Calculated properties

DFT-PBEsol run on orthorhombic Cu3AsS4 [Pmn21], -0.75% biaxial strain in the (001) plane finished: length of lattice vector a = 7.278 Å, lattice parameter b = 6.315 Å, c = 6.115 Å, density ρ = 4.653 g/cm³, nearest-neighbor distance averaged over all atoms = 2.241 Å, d_min(Cu–first shell) = 2.237 Å [measured: Cu3AsS4 (Pmn21): a = 7.426, b = 6.452, c = 6.163 Å (diffraction, on the paper's own axes); unstrained Cu3AsS4 (orthorhombic, Pmn21): density = 4.37 g/cm³ (experimental)]
DFT-PBEsol run on orthorhombic CoP4 [Immm], at 12 GPa finished: volume per atom = 12.6 Å³ per atom